First-principles data

[PBEsol] In2Ga3As3N2 (space group #5): calculated VBM–CBM gap = 0.00 eV
[r²SCAN] MnNiAlSi (space group #216): calculated VBM–CBM gap = 0.00 eV
[PBEsol] PbSnS2 (space group #166), (10-10) surface, 4.8 Å film: calculated VBM–CBM gap = 0.89 eV [experimental value: bulk PbSnS2 (Pnma): optical gap = 1.05 eV]
[LDA] 2H-AlP, (11-20) surface, 9.7 Å film: calculated VBM–CBM gap = 1.78 eV [experimental value: bulk AlP (F-43m): band gap = 2.5 eV (4 K, excitonic edge of the indirect gap)]
[PBE] PbSi5C6 (space group #157), (10-10) surface, 4.8 Å film: calculated VBM–CBM gap = 0.15 eV
[revPBE] Ru2Ir, (0001)-oriented film, about 13 Å thick ({111} on the underlying cubic axes): calculated VBM–CBM gap = 0.00 eV
[HSE06@PBE] Sn2GeSeTe2 (space group #11) (remark: doubtful: the step to a band edge, which was taken from another method's bands, may not hold here): calculated VBM–CBM gap = 0.38 eV
[HSE06@PBE] diamond cubic Si (space group Fd-3m), (001) surface, 21.7 Å film, hydrogen-capped: calculated VBM–CBM gap = 1.39 eV [experimental value: bulk Si (diamond cubic, Fd-3m): band gap = 1.12 eV (300 K, absorptance spectroscopy with Tauc analysis)]
[rVV10+U] TiSiN2O (space group #9): calculated VBM–CBM gap = 2.68 eV
[vdW-DF2] ε-InSe, ultrathin sheet, 2 layers: calculated VBM–CBM gap = 1.02 eV [experimental value: InSe (P-6m2): optical gap = 1.9 eV (film, 2 layers, 300 K, photoluminescence)]
[SCAN] 3R-WS2 (space group R3m): calculated VBM–CBM gap = 1.04 eV [experimental value: optical gap = 2.07 eV (3R)]
[HSE06@PBE] MgCdIn4O8 (space group F-43m): calculated VBM–CBM gap = 2.93 eV
[HSE06@PBE] β-PbF2: calculated VBM–CBM gap = 5.66 eV [experimental value: band gap = 5.0 eV (CaF2 type, approximate)]
[HSE06@PBE] In3GaSe4 (space group Cm), sheet, 1 layer: calculated VBM–CBM gap = 2.34 eV
[PBEsol] FeCo3 (space group #10): calculated VBM–CBM gap = 0.00 eV
[PBEsol] CoPd2Ni (space group Cmmm): calculated VBM–CBM gap = 0.00 eV
[HSE06@PBE] Zn6S2Se3Te (space group #6): calculated VBM–CBM gap = 1.69 eV
[PBEsol] Sc4Al3Cu (space group #229): calculated VBM–CBM gap = 0.00 eV
[PBE] Li2AgCd, (100)-oriented film, about 11 Å thick ({110} on the underlying cubic axes), with Cu for the outermost Ag: calculated VBM–CBM gap = 0.00 eV
[HSE06@PBE] clausthalite (PbSe), (001) surface, 9.2 Å film: calculated VBM–CBM gap = 1.08 eV [experimental value: bulk PbSe (Fm-3m): band gap = 0.27 eV (powder, diffuse reflectance)]
[PBE] CsKSnCl6 (space group #216), (110) surface, 11.1 Å film: calculated VBM–CBM gap = 2.68 eV
[PBE] hcp Y (space group #194), (11-20) surface, 5.4 Å film: calculated VBM–CBM gap = 0.00 eV [experimental value: bulk Y (α, P63/mmc): band gap = 0 eV (a metal, no gap)]
[HSE03] rock-salt MgS: calculated VBM–CBM gap = 3.51 eV
[HSE06@PBE] InGaSSe (space group #160), ultrathin sheet, 4 layers: calculated VBM–CBM gap = 1.11 eV